Simulation summary

According to GGA-PBEsol, HfTaSi2 (Pmmm) has a crystal density of 10.67 g/cm³, a mean NN distance of 2.639 Å, a lattice constant a of 3.681 Å, a lattice parameter b of 3.783 Å, a cell length c of 4.646 Å and an avg. NN distance at the Hf site (12 neighbors) of 2.866 Å.

At the GGA-PBE level, CaPtF6 (R-3) shows a crystal density of 4.442 g/cm³, a mean NN distance of 2.001 Å, a cell length c of 14.72 Å and an avg. NN distance at the Ca site (6 neighbors) of 2.281 Å. Experiment gives CaPtF6 (R-3) a density of 4.86 g/cm³ (LiSbF6 type, powder) and a = 5.24, c = 14.78 Å (diffraction).

According to GGA-PBEsol, CdSnSe2 (P-6m2) has a crystal density of 5.489 g/cm³, a mean NN distance of 2.793 Å, a lattice constant a of 4.838 Å, a cell length c of 5.806 Å and an avg. NN distance at the Sn site (4 neighbors) of 2.821 Å.

According to GGA-PBEsol, ordered In0.5Al0.5N (Pmmn) has a crystal density of 6.716 g/cm³, a mean NN distance of 2.086 Å, a lattice constant a of 3.047 Å, a lattice parameter b of 4.420 Å, a cell length c of 6.235 Å and an avg. NN distance at the In site (6 neighbors) of 2.278 Å.

According to GGA-PBE, B3AsSb2 (P3m1) has a crystal density of 5.741 g/cm³, a mean NN distance of 2.182 Å, a lattice constant a of 3.616 Å, a cell length c of 17.93 Å and an avg. NN distance at the B site (4 neighbors) of 2.224 Å.

According to GGA-PBEsol, PdNiSi2 (Pmn21) has a crystal density of 6.929 g/cm³, a mean NN distance of 2.334 Å, a lattice constant a of 3.390 Å, a lattice parameter b of 5.366 Å, a cell length c of 5.830 Å and an avg. NN distance at the Si site (8 neighbors) of 2.493 Å.

At the GGA-PBEsol level, wurtzite GaP shows a crystal density of 4.163 g/cm³, a mean NN distance of 2.351 Å, a lattice constant a of 3.832 Å, a cell length c of 6.317 Å and an avg. NN distance at the P site (4 neighbors) of 2.354 Å. Experimentally, GaP (P63mc) has a = 3.842, c = 6.335 Å (nanostructure, synchrotron X-ray diffraction). Experimentally, GaP (zinc blende, F-43m) has a density of 4.138 g/cm³.

At the GGA-PBEsol level, alpha-Fe2O3 (remark: doubtful: the run may have ended in a false, metastable or unconverged electronic or spin state) shows a crystal density of 5.660 g/cm³, a mean NN distance of 1.895 Å, a lattice constant a of 4.889 Å, a cell length c of 13.58 Å and an avg. NN distance at the Fe site (6 neighbors) of 1.981 Å. When it is measured, the density is 5.3 g/cm³ (haematite (α)) and a = 5.035 Å (α, corundum, 298 K).

At the GGA-PBE level, TiS (F-43m) shows a crystal density of 3.257 g/cm³, a mean NN distance of 2.365 Å, a lattice constant a of 5.463 Å and a minimum Ti–neighbor distance d_min of 2.365 Å. In the lab, TiS (P63/mmc) shows a density of 4.46 g/cm³.

According to GGA-PBE, ordered BeS0.8Te0.2 (I-4m2) has a crystal density of 3.122 g/cm³, a mean NN distance of 2.161 Å, a lattice constant a of 3.572 Å, a cell length c of 25.08 Å and an avg. NN distance at the Be site (4 neighbors) of 2.186 Å.

According to GGA-PBEsol, HgGeN2 (P3m1) has a crystal density of 9.110 g/cm³, a mean NN distance of 1.943 Å, a lattice constant a of 3.272 Å, a cell length c of 5.923 Å and an avg. NN distance at the Hg site (4 neighbors) of 2.243 Å.

According to r²SCAN, ZnAl2O4 spinel (Fd-3m) (+2.4% (001) biaxial strain) has a crystal density of 4.519 g/cm³, a mean NN distance of 1.905 Å, a minimum first-shell distance around Zn of 1.968 Å, a largest Zn–ligand distance in the first coordination shell of 1.968 Å and a lattice strain perpendicular to the (001) planes of -2.579 %. In experiments on unstrained ZnAl2O4 (gahnite, spinel, Fd-3m), the density is 4.6083 g/cm³ (299 K, X-ray diffraction).